DFT results

Crystal  Space group  System  experiment  Method  Remark  Result
Na2PdNiO4  P2/m  spins parallel  -  AM05  -  net magnetization 0.2 Bohr magnetons per atom
rock salt titanium(IV) carbide  No. 225  -  volume = 10.13 Å³/atom (diffraction)  r²SCAN  -  volume per atom 10 Å³/atom
ZrPt2S6  No. 12  -1.5% uniaxial strain parallel to [010]  -  PET-OMAD-S+D3(BJ) (machine-learned potential)  doubtful: it relaxed to a cell whose proportions differ from the given one's by over 8%  volume per atom 18 Å³/atom
Sc2FeZn4Ge2  I4/mmm  spins ferromagnetic  -  BLYP  doubtful: it includes the strain energy of another functional's geometry  E_form -0.3 eV per atom
NbMoGa6  No. 123  in the NbMoAl6 lattice  -  r²SCAN  -  single-crystal elastic constant C13 72.20 GPa; single-crystal elastic constant C33 281.2 GPa; single-crystal elastic constant C44 87.53 GPa; largest single-site spin moment (m_max) 0.799 Bohr magnetons; Poisson's ratio from the Hill-averaged bulk and shear moduli 0.245; aggregate compressional wave velocity VP 5.587 km s⁻¹
AgPtB  No. 164  -1% uniaxial strain parallel to [11-20]  -  PBEsol  -  uniaxial stress (tension positive) -0.333 GPa
ordered Nb0.375Ta0.625  No. 123  -  -  LDA  doubtful: it includes the strain energy of another functional's geometry  E_form 0.0 eV per atom
LiLuO2  No. 141  +1.5% equibiaxial strain in (110)  -  r²SCAN  -  volume per atom 12 Å³/atom
Ti5Co6Ni  Immm  -  -  EAM (force field)  doubtful: it relaxed to a cell whose proportions differ from the given one's by over 8%  bulk modulus 142 GPa
BaMgF4  Cmcm  -  BaMgF4 (Cmc21): density = 4.5 g/cm³  r²SCAN  -  a-axis length 4.141 Å; b-axis lattice constant 14.22 Å; cell parameter along the c axis 5.743 Å; D_calc 4.666 g/cc; mean distance to the closest neighbouring atom 2.071 Å
Fe3Pt4Cu  P4/mmm  -  -  r²SCAN  -  volume per atom 14 Å³/atom
C14H14Cl2HgN2O  No. 2  -  -  r2SCAN+D4  doubtful  orientationally averaged effective hole mass (harmonic average) 2.842 mₑ